| Crystal | Symmetry | System | measured | Functional | Computed Eg [eV] |
|---|---|---|---|---|---|
| CoAuS₂ | P6₃/mmc | - | - | TPSSh | 0.9 |
| TiNbSe | P4/nmm | - | - | PBEsol+DMFT | 0.0 |
| ordered GaTe₀.₅Se₀.₅ | P6̄m2 | - | GaTe0.5Se0.5 (alloy, monoclinic, C2/m): band gap 1.8 eV (nanostructure, photoluminescence) | GW (G₀W₀@r2SCAN) | 1.3 |
| Au₂TiMgSi₂ | P6̄m2 | - | - | DFT-HSE06 | 0.0 |
| Fe₅Hf | F4̄3m | at a pressure of 7.5 GPa | - | PBEsol+DMFT | 0.0 |
| Lu₂H₂ClI₃ | P3m1 | - | - | HSE06+D3 | 4.0 |
| Cu₂Ag | P6₃/mmc | - | - | vdW-DF3-opt2 | 0.0 |
| ordered Ba₀.₅Sr₀.₅HfO₃ | R3 | [0001]–[112̄0] shear strain: +0.75% | - | DD-RSH-CAM | 7.6 |
| Zr8AlIn | P4/m | - | - | DFT-HSE06 | 0.0 |
| ordered In₀.₂₅Ga₀.₇₅P | Pm | at a pressure of 3 GPa | - | DFT-HSE06 | 1.9 |
| BaSnO₃ (barium tin oxide) | Cmcm | - | BaSnO3 (perovskite, Pm-3m): band gap 3.1 eV | GW (G₀W₀@PBEsol) | 3.5 |
| ScGa4AlAs6 | P3m1 | on the lattice of ScGa4AlP6 | - | DFT-HSE06 | 1.4 |